Calculated properties

formula; space group; system; measured; theory; remark; result
Ni2 P2 Tm1; I4/mmm, No. 139; -; -; PBEsol+DMFT; -; "largest persistent d-electron local moment in the paramagnet 0.028 Bohr magnetons; largest equal-time local magnetic moment of any d shell 0.961 Bohr magnetons; quasiparticle mass enhancement 1/Z 1.136"
Cu1 Ga2 Ti6; P-62m, No. 189; neutral Ga-site vacancy (V_Ga), 27-atom host supercell; -; r²SCAN; -; DOS near EF (about ±0.4 eV) 1.291 states/eV per atom
Cd2 Sr1; -; slab model of the (110) surface, ≈11 Å thick, Cd → Ag substitution at the outermost Cd sites; -; PBEsol; -; DOS near EF (about ±0.2 eV) 0.716 states/eV per atom
Cl1 F1 H4 K6; C2/m, No. 12; -; -; SevenNet-0 (machine-learned potential); -; atomic volume 24 Å³/atom
Ruddlesden-Popper Sr2SnO4; I4/mmm, No. 139; -; -; SevenNet-l3i5 (machine-learned potential); -; atomic volume 15 Å³/atom
Fe1 Ge1 Hf1; P4/nmm, No. 129; (001) surface, film 12.4 angstroms in thickness; -; r²SCAN; -; surface energy γ 1.1 J/m^2
Mo2C; I4/mcm; -; Mo2C (phase not stated): density = 9.2 g/cm³ (X-ray (theoretical) density); r²SCAN; -; "D_calc 9.594 g/cm³; average nearest-neighbor distance 2.318 Å; a 5.252 Å; lattice parameter c 5.118 Å; average nearest-neighbor distance around Mo (CN = 4) 2.318 Å"
Cs2ZrSe3; Cmcm; neutral Zr vacancy, 24-atom cell, from the pure elements; -; r2SCAN+D3(BJ)-ATM; -; E_f 7.5 eV
MgYAuAg; F-43m; (110) surface, 7.3 Å film; -; HSE12+SOC; -; DOS near EF (about ±0.2 eV) 0.422 states/eV per atom
Bi1 Cs2 F6; P-3m1, No. 164; neutral F interstitial (F_i), 27-site supercell, all Δμ = 0 relative to the elemental phases; -; MS0; doubtful: it includes the strain energy of another functional's geometry; E_f -1.1 eV
Co1 Ge1; R-3m, No. 166; -; -; r²SCAN; -; net magnetization 0.5 Bohr magnetons per atom
W2AgCuAl8; P312; neutral Al vacancy (next to 1 Ag, 8 Al, 1 Cu and 2 W), 36-atom cell, from the pure elements; -; PBEsol; -; E_f 1.9 eV
Cu2 Ga1 La2; Immm, No. 71; -; -; MACE-MPA-0 (machine-learned potential); doubtful: it relaxed to a cell whose proportions differ from the given one's by over 8%; bulk modulus B 51 GPa
N4 Ti3; Pnma, No. 62; -; N4 Ti3 (phase not stated): optical gap = 0.93 eV; GW (G0W0@r2SCAN); -; calculated energy gap 0.8 eV
Al1 Cu2 Ti1; P63/mmc, No. 194; neutral Ti antisite on the Al site (Ti_Al), 32-atom host supercell; -; PBEsol; -; DOS near EF (about ±0.4 eV) 0.572 states/eV per atom
Co1 Ga3 Zr2; -; slab model of the (10-10) surface, thickness ≈ 9 Å, indices referred to the ordered cell, Sn substituted for the outermost Ga; -; PBEsol; -; "average nearest-neighbor distance 2.644 Å; vertical distance between the top and bottom atoms 8.311 Å; minimum distance d_min from a substitution site to any atom in the rest of the slab 2.756 Å"
MnHfF6; Fm-3m; neutral Mn-on-Hf antisite, 32-atom cell; -; HISS; -; "calculated energy of the lowest unoccupied state relative to the highest occupied state 2.542 eV; net μ_spin per cell 23 Bohr magnetons; maximum spin magnetic moment on a single atom 4.493 Bohr magnetons"
Al1 La1 Pt1 Si2; I4mm, No. 107; (100) surface, film 6.5 angstroms in thickness; -; rev-vdW-DF2; doubtful: it includes the strain energy of another functional's geometry; surface energy γ 1.2 J/m^2
Al2 La3 Sn2; Immm, No. 71; (100) surface, film 11.0 angstroms in thickness; -; r²SCAN; -; "average nearest-neighbor distance 2.952 Å; film thickness (nucleus to nucleus) 9.085 Å; min. internuclear distance 2.549 Å"
Ba2 Cu1 O3; Immm, No. 71; La on the Ba site (La_Ba), sublattice concentration 1/10; -; r2SCAN+SOC; doubtful: it includes the strain energy of another functional's geometry; substitution energy -1.9 eV
Ag1 Pt6 Sn1; P4/mmm, No. 123; -; -; HSE06; -; DOS near EF (about ±0.4 eV) 0.682 states/eV per atom
Zn2In3; P63/mmc; Hg substituting for In (10-fold site), 1 in 18; -; PBEsol; doubtful; substitution energy 0.0 eV
As1 Se2; -; neutral Se-site vacancy (V_Se) (next to 1 As) in a sheet, 30-atom host supercell; -; r²SCAN; doubtful: the result may have an error that comes from the set-up or the analysis; average outward relaxation of the first-neighbor shell around the defect -0.246 Å
In2 Mg1 Po4; I-4, No. 82; Cd on the Mg site (Cd_Mg), sublattice concentration 1/5; -; AK13; -; "calculated largest spacing between adjacent energy levels near the Fermi level 1.248 eV; calculated energy of the lowest unoccupied state relative to the highest occupied state 1.248 eV"
Cl2 Cu1 K1; -; slab model of the (11-20) surface, thickness ≈ 10 Å, indices referred to the ordered cell, Rb substituted for the outermost K; -; HISS; -; calculated direct band gap 5.446 eV
Na2 P2 Th1; P-3m1, No. 164; -; -; r2SCAN+D4+SOC; -; me* 0.66 mₑ
In1 O3 Ta1; C2/m, No. 12; (100) surface, film 9.5 angstroms in thickness; -; LDA; -; CBM depth below vacuum 4.6 eV
rock-salt NaCl; Fm-3m; (001) surface, 14.0 Å film; NaCl (Fm-3m): ionisation energy = 9 eV; MS2; -; ionization potential (IP) 6.9 eV
Br2 Cl1 Y1; C2/m, No. 12; two-dimensional crystal, thickness 1 layer; -; optPBE-vdW; doubtful: it includes the strain energy of another functional's geometry; formation energy -2.3 eV atom⁻¹
Ba1 F6 Rh1; R-3m, No. 166; Cl on the F site (Cl_F), sublattice concentration 1/18; -; LDA; doubtful: it includes the strain energy of another functional's geometry; substitution energy 2.2 eV
Ir1 Sr1 Ti1; P4/nmm, No. 129; (100) surface, film 8.6 angstroms in thickness; -; PBEsol; -; DOS near EF (about ±0.2 eV) 1.214 states/eV per atom
Ge2 Ta1; P6222, No. 180; -; volume = 15.79 Å³/atom (diffraction); SevenNet-0 (machine-learned potential); -; atomic volume 16 Å³/atom